DFT results

With GGA-PBEsol, we obtain for Al4CuNi4Ir [Cm] (+1.5% equibiaxial strain in (100)) a volume of 12.2 Å³/atom. With r2SCAN+D3(BJ), we obtain for C5H5Br2N [Pca2_1] (under 1.5 GPa) a lattice constant a of 14.04 Å, a lattice constant b of 4.228 Å, a lattice constant c of 10.49 Å, a density of 2.550 g/cm³, a mean distance to the nearest neighbour of 1.234 Å and a shortest distance from N to its first shell of neighbours of 1.058 Å. In the lab, C5H5Br2N (Pca21) shows a = 14.256, b = 4.606, c = 10.758 Å (293 K, diffraction, on the paper's own axes). With PET-OMat-S (machine-learned potential), we obtain for MoV7 [I4/mmm] a formation energy of -0.03 eV/atom. With HSE, we obtain for CuCoAs [P4/nmm] (remark: doubtful: it includes the strain energy of another functional's geometry) a formation energy of -0.12 eV/atom. With r²SCAN, we obtain for ZnCoRhTa [F-43m] a volume of 14.0 Å³/atom. With HSE03, we obtain for Cu4ZnHgSn2Se6Te2 [Cm] (+3% uniaxial strain along [010]) a computed smallest direct gap of 0.204 eV. With GAM, we obtain for ZrNa2Cs2Se4 [C222] a hole mass (harmonic mean over directions) of 1.535 m_e. Calculations on MnPSiO [Pmc2_1] with HSE yield a computed band gap of 0.00 eV. With GGA-PBEsol, we obtain for SnCdAsSb [Cc] (-2% uniaxial deformation along [001]) a volume of 30.7 Å³/atom. Calculations on Ir2SrP2 [I4/mmm] with HSE yield a volume of 18.4 Å³/atom. Calculations on CS2 [Pa-3] with HSE06+D3 yield an elastic constant C44 of 2.04 GPa and a Poisson's ratio (Hill average) of 0.288. With HSEsol, we obtain for ZnPt5 [P4/mmm] a volume of 14.5 Å³/atom. Calculations on C8H26Al2N4 [P-1] (under 1.5 GPa) with MACE-MPA-0+D3(BJ) (machine-learned potential) yield a volume of 8.3 Å³/atom. With MACE-MPA-0 (machine-learned potential), we obtain for Co4SiGe [Pmc2_1] a formation energy of -0.30 eV/atom. Calculations on In2Pt12ZrHf [I4/mmm] with GGA-PBEsol yield a bulk modulus of 238 GPa. With MACE-MPA-0 (machine-learned potential), we obtain for MgYPd5AsP [P4mm] a volume of 16.6 Å³/atom. Calculations on Cu4AuSr [P-6m2] with r²SCAN yield a formation energy of -0.18 eV/atom. Calculations on Cd2GeO4 [Pbam] (same cell size and shape as Cd2SnO4) with SevenNet-l3i5 (machine-learned potential) yield a bulk modulus of 89 GPa. Calculations on Zn4BeSe5 [I-4] with GGA-PBEsol yield a formation energy of -0.69 eV/atom. With vdW-DF3-opt1, we obtain for InAg4Sc5 [P4/mmm] (+1.5% equibiaxial strain in (001)) a volume of 20.0 Å³/atom. With mBEEF, we obtain for ZrCa2O2Se2 [I4/mmm] a formation energy of -2.70 eV/atom. With HISS, we obtain for Ni2Mo5 [C2/m] (under 6 GPa) a density of states within about 0.2 eV of the Fermi level of 0.487 states/eV per atom. Calculations on TaNb3W2Mo6 [Immm] (at 6 GPa) with SevenNet-0 (machine-learned potential) yield a volume of 16.3 Å³/atom. Calculations on Ga2In4P5As [P3m1] (+4.5% uniaxial deformation along [1-100]) with GGA-PBEsol yield an energy relative to the unstrained cell of 13.45 meV/atom and a uniaxial stress, positive in tension of 4.038 GPa.